Computed values

[DFT-r2SCAN] Zn2BiSbO6 (space group R-3, rhombohedral): ΔHf = -1.50 eV/atom
[rev-vdW-DF2] Al2S2Se (space group Immm, orthorhombic): transverse elastic wave velocity in the polycrystal = 3.744 km/s, Debye characteristic temperature from elastic data = 457.9 K
[AM05] YPd2As2 (space group P-3m1, trigonal), on the lattice of YCu2As2: DOS within ~0.2 eV of EF = 0.505 states/eV per atom
[r²SCAN+D3(BJ)-ATM] SiC (space group P3m1, trigonal), -1.5% biaxial strain in the (11-20) plane: strain energy per atom = 8.662 meV/atom, mean in-plane stress (negative in compression) = -9.198 GPa
[MACE-MPA-0 (machine-learned potential)] Cu2HfAs2 (space group P-3m1, trigonal): bulk modulus K = 105 GPa
[DFT-PBEsol] Hf3C2N (space group P-3m1, trigonal): mean atomic volume = 12.0 A^3/atom
[r²SCAN+D3(BJ)] rhombohedral InSe, -3% uniaxial strain along [1-100]: strain energy per atom = 5.073 meV/atom, uniaxial stress (+ tensile, − compressive) = -1.816 GPa
[DFT-PBEsol] In3AlGa2P5Bi (space group Cm, monoclinic): mean atomic volume = 24.4 A^3/atom
[LDA (VWN)] Ta3VC2Si2 (space group Pm, monoclinic) (remark: doubtful: the average over energy may be far from the value at the Fermi level itself, and can even change the other way): DOS within ~0.2 eV of EF = 0.497 states/eV per atom
[PET-OMAD-S+D3(BJ) (machine-learned potential)] Sn3S5Se (space group P31m, trigonal), +1.5% biaxial strain in the (0001) plane: mean atomic volume = 21.7 A^3/atom
[rigid-ion Morse (force field)] 2H delafossite CuAlO2, at 8 GPa: mean atomic volume = 9.4 A^3/atom [experiment: CuAlO2 (P63/mmc) at ambient pressure: volume 9.99 Å³/atom (diffraction)]
[SevenNet-0+D3(BJ) (machine-learned potential)] Ba5N2S2 (space group C2/m, monoclinic): bulk modulus K = 37 GPa
[DFT-r2SCAN] Cd3Zn3S2Se4 (space group P3m1, trigonal), +1.6% uniaxial strain along [1-100], other dimensions held (remark: without LO-TO splitting): top zone-centre optical mode = 316 cm⁻¹
[SevenNet-0 (machine-learned potential)] WMnFeAl (space group F-43m): frequency of the lowest Γ-point optical mode (negative values denote imaginary frequencies) = 139.1 cm⁻¹
[DFT-PBEsol] BaAgGe (space group P-6m2, hexagonal): ΔHf = -0.41 eV/atom
[HSE12s] MgCuAl (space group I4mm, tetragonal): mean atomic volume = 16.1 A^3/atom
[optB88-vdW] CdSiP2 (space group I-42d), +2% biaxial strain in the (100) plane: calculated min. direct gap = 1.587 eV [experiment: unstrained CdSiP2 (I-42d): smallest direct gap 2.71 eV (300 K, reflectance spectra)]
[DFT-PBEsol] ZnInGaSe3Te (space group P1, triclinic): bulk modulus K = 35 GPa
[DFT-PBEsol] La2Rh2Ag (space group P2/m), +2.4% biaxial strain in the (001) plane, other dimensions held (remark: doubtful: it relaxed to a cell whose proportions differ from the given one's by over 8%): calculated band gap Eg = 0.00 eV
[DFT-r2SCAN] LaY3Pd4O10 (space group Pm), -2.4% biaxial strain in the (001) plane: mean atomic volume = 12.6 A^3/atom
[DFT-r2SCAN] GaAlAsSb (space group P3m1), -2.4% biaxial strain in the (0001) plane: mean atomic volume = 24.8 A^3/atom
[DFT-HSE06] RbCaSbI6 (space group P312, trigonal), +1.5% biaxial strain in the (0001) plane, other dimensions held (remark: without LO-TO splitting): top zone-centre optical mode = 177 cm⁻¹
[DFT-PBEsol] In5GaP5As (space group P3m1, trigonal): mean atomic volume = 24.9 A^3/atom
[DFT-HSE06] BaMoBiO6 (space group P312, trigonal), on the lattice of BaMoSbO6: DOS within ~0.2 eV of EF = 0.226 states/eV per atom
[DFT (LDA)] Ag4NiAu (space group P4/mmm, tetragonal), on the lattice of Rh4NiAu: DOS within ~0.2 eV of EF = 0.370 states/eV per atom
[DFT-r2SCAN] MnRh2Al3 (space group P4/mmm, tetragonal): frequency of the lowest Γ-point optical mode (negative values denote imaginary frequencies) = 118.3 cm⁻¹
[DFT (LDA)] BeHg2S3 (space group Imm2, orthorhombic) (remark: doubtful: it includes the strain energy of another functional's geometry): ΔHf = -0.51 eV/atom
[DFT-r2SCAN] ordered W0.375Mo0.625 (space group P4mm, tetragonal): mean atomic volume = 15.7 A^3/atom
[BEEF-vdW] RbCdIrBr4Cl2 (space group C2): mean atomic volume = 34.3 A^3/atom
[rev-vdW-DF2] Cu2VTe4 (space group P-42m, tetragonal): ΔHf = -0.11 eV/atom
[DFT-r2SCAN] ordered Sr0.5Ca0.5RuSi0.25Ge0.75 (space group I4mm, tetragonal), +0.8% biaxial strain in the (001) plane: lattice strain Δd/d0 of the (001) planes = -0.982 %
[vdW-DF3-opt2] beta-Al2TiO5, +2% uniaxial strain along [001], other dimensions held: calculated min. direct gap = 3.280 eV